{"compound": "monoclinic Sc₄Ta₂In₃N₃", "space_group": "C2/c", "method": "r2SCAN", "average volume per atom [Å3/atom]": 16.3}
{"compound": "hexagonal LaAuGe", "space_group": "P6₃/mmc", "method": "r2SCAN", "average volume per atom [Å3/atom]": 24.0, "observed": "LaAuGe (P63mc): volume 23.45 Å³/atom (diffraction)"}
{"compound": "orthorhombic Pd₃Pb₂As", "space_group": "Cmc2₁", "method": "r2SCAN", "average volume per atom [Å3/atom]": 20.1, "observed": "volume 19.69 Å³/atom (diffraction)"}
{"compound": "monoclinic CaGe₂VO₇", "space_group": "C2", "method": "r2SCAN+U", "average volume per atom [Å3/atom]": 12.1}
{"compound": "tetragonal VNi₆Al", "space_group": "P4/mmm", "method": "r2SCAN", "average volume per atom [Å3/atom]": 10.9}
{"compound": "BaEuGa4O8", "space_group": "Imm2", "method": "r2SCAN", "average volume per atom [Å3/atom]": 14.6}
{"compound": "KNaFe2Cl8", "space_group": "C2/m", "method": "r2SCAN+U+rVV10", "average volume per atom [Å3/atom]": 28.4}
{"compound": "BaMg6Sn6", "space_group": "Immm", "method": "r2SCAN", "average volume per atom [Å3/atom]": 25.7}
{"compound": "Ba8PtAg2In", "space_group": "P2/m", "method": "r2SCAN", "average volume per atom [Å3/atom]": 51.8}
{"compound": "triclinic Li₅Fe₅Si₇O₂₄", "space_group": "P1", "method": "r2SCAN+U", "average volume per atom [Å3/atom]": 13.7}
{"compound": "cubic K₂NaIrO₆", "space_group": "Fm3̄m", "method": "r2SCAN", "average volume per atom [Å3/atom]": 14.2}
{"compound": "cubic Y₁₂Ni₆Pd", "space_group": "Im3̄", "method": "r2SCAN", "average volume per atom [Å3/atom]": 23.6}
{"compound": "monoclinic KW₆O₁₄(PO₄)₂", "space_group": "Pm", "method": "r2SCAN+U", "average volume per atom [Å3/atom]": 13.8}
{"compound": "Ba4TeI4", "space_group": "C2/m", "method": "r2SCAN+rVV10", "average volume per atom [Å3/atom]": 45.0}
{"compound": "monoclinic PbGe₂Cl₆", "space_group": "C2/c", "method": "r2SCAN+rVV10", "average volume per atom [Å3/atom]": 27.2}
{"compound": "tetragonal NbCoPt₂", "space_group": "P4/mmm", "method": "r2SCAN", "average volume per atom [Å3/atom]": 14.6}